Calculated properties

Co$_4$Gd$_8$Ba$_5$O$_{21}$ (I4/m) was studied in r2SCAN+U, where its Ba 5p orbital occupancy per atom equals 5.9, its Ba 5p-band center vs. VBM (occupied states) equals -11.63 eV, its Gd 5d orbital occupancy per atom equals 1.3, its Gd 5d-band center vs. VBM (occupied states) equals -3.07 eV, its Gd 4f orbital occupancy per atom equals 7.1 and its Gd 4f-band center vs. VBM (occupied states) equals -2.84 eV.
C6HN2OS4 (Fdd2) was studied in r2SCAN+rVV10, where its average atomic basin volume of carbon from Bader analysis equals 8.5 Å³, its average atomic basin volume of hydrogen from Bader analysis equals 5.4 Å³, its average atomic basin volume of oxygen from Bader analysis equals 16.8 Å³, its average atomic basin volume of nitrogen from Bader analysis equals 14.6 Å³ and its average atomic basin volume of sulfur from Bader analysis equals 21.4 Å³.
Ca$_4$O$_3$F$_2$ (C2/m) was studied in r2SCAN meta-GGA, where its bandgap pressure coefficient α$_P$ equals 58.1 meV/GPa, its calculated volume deformation potential of the band gap a$_V$ equals -4.88 eV, its calculated change in the smallest direct energy gap per unit volumetric strain equals -4.88 eV and its K equals 84.0 GPa.
Within r2SCAN meta-GGA, CaB3O5(OH) (Pna21) is found to have a calcium electric field gradient (V$_{zz}$) of 3.88 ×10²¹ V/m², a Ca quadrupolar asymmetry parameter η$_Q$ of 0.37, a magnitude of e²qQ/h at the Ca site of 3.83 MHz, a highest pure quadrupole resonance frequency of calcium of 0.809 MHz, a hydrogen electric field gradient (V$_{zz}$) of 3.79 ×10²¹ V/m² and a H quadrupolar asymmetry parameter η$_Q$ of 0.07.
Within r2SCAN meta-GGA, CuYBaSi$_3$ (Fmmm) is found to have a Ba 5p orbital occupancy per atom of 6.0, an occupied Ba 5p band center relative to the Fermi level of -13.29 eV, an Y 4d orbital occupancy per atom of 2.1, an occupied Y 4d band center relative to the Fermi level of -2.26 eV, a Cu 3d orbital occupancy per atom of 9.7 and an occupied Cu 3d band center relative to the Fermi level of -3.52 eV.
Within r2SCAN meta-GGA, AgPt$_3$Ba$_4$ (Pmm2) is found to have a shear modulus G of 16.2 GPa, a Young's modulus of 43.0 GPa, a lateral contraction ratio ν of 0.32, a D$_{calc}$ of 8.34 g/cm³, a K of 40.3 GPa and a universal anisotropy of 0.17.
Within r2SCAN meta-GGA, Ag$_2$Pt$_{15}$La$_2$ (R$\bar{3}$m) is found to have an ε′(633 nm) of -6.7 and an imaginary dielectric function ε$_2$(633 nm) of 20.
Ni$_4$CoMo (C2/m) was studied in r2SCAN meta-GGA, where its Mo 4d orbital occupancy per atom equals 5.5, its occupied Mo 4d band center relative to the Fermi level equals -3.39 eV, its Co 3d orbital occupancy per atom equals 7.7, its occupied Co 3d band center relative to the Fermi level equals -2.96 eV, its Ni 3d orbital occupancy per atom equals 8.8 and its occupied Ni 3d band center relative to the Fermi level equals -2.27 eV.
Within r2SCAN meta-GGA, PtPd$_9$Y$_2$ (P4/mmm) is found to have an unscreened plasma frequency of 3.50 eV, a square root of the mean-square Fermi velocity of 3.34 ×10⁵ m/s, a product of electrical resistivity ρ and carrier mean free path λ of 17.5 ×10⁻¹⁶ Ω m², a lowest free-carrier plasma energy of 2.19 eV, a ħω_p (max) of 4.00 eV and a resistivity–mean free path product along the best axis of 14.2 ×10⁻¹⁶ Ω m².
Within r2SCAN meta-GGA, Sn$_2$NiY$_2$ (C2/m) is found to have a stiffness coefficient c$_{11}$ of 152 GPa, a stiffness coefficient c$_{12}$ of 50.8 GPa, a stiffness coefficient c$_{13}$ of 42.2 GPa, a stiffness coefficient c$_{22}$ of 138 GPa, a stiffness coefficient c$_{23}$ of 74.5 GPa and a stiffness coefficient c$_{33}$ of 133 GPa.
As measured, CsCaF3 (Pm-3m) has a shear modulus of 30.6 GPa (Voigt average of measured elastic constants) and a bulk modulus of 50.9 GPa (from measured elastic constants). cubic perovskite cesium calcium fluoride was studied in r2SCAN meta-GGA, where its shear modulus G equals 30.7 GPa, its Young's modulus equals 77.6 GPa, its lateral contraction ratio ν equals 0.26, its D$_{calc}$ equals 4.14 g/cm³, its K equals 55.0 GPa and its universal anisotropy equals 0.34.
Within r2SCAN meta-GGA, Ga$_2$Ni$_7$La$_3$ (R$\bar{3}$m) is found to have an ε′(633 nm) of -2.3 and an imaginary dielectric function ε$_2$(633 nm) of 22.